crystal, space group, system, theory, remark, volume [Å³/atom], lab value
Cd5S2Se3, No. 119, -, r2SCAN, -, 27.4, -
Mg2SiO4 (magnesium orthosilicate), No. 227, uniaxially strained by -3% along [111], r2SCAN, -, 9.2, unstrained Mg2SiO4 (Fd-3m): volume 9.36 Å³/atom (diffraction)
Al2AsSb, No. 115, uniaxially strained by -1% along [110], PET-MAD-S 1.6 (machine-learned potential), -, 26.1, -
MnFeNi4Cu2N2, No. 139, -, r2SCAN, not the ground state, 10.6, -
h-magnesium oxide, No. 194, -1.5% (11-20) biaxial strain, HSE06, -, 10.8, "unstrained MgO (Fm-3m): volume 9.35 Å³/atom (300 K, diffraction)"
Be2SnGeP4, I-4, -1% biaxial strain in the (001) plane, HSE06, -, 18.3, -
Si2CGe, No. 156, +1.6% (0001) biaxial strain, PBEsol, -, 15.3, -
Ti3Co2Ga, No. 123, -, HSE06, -, 13.7, -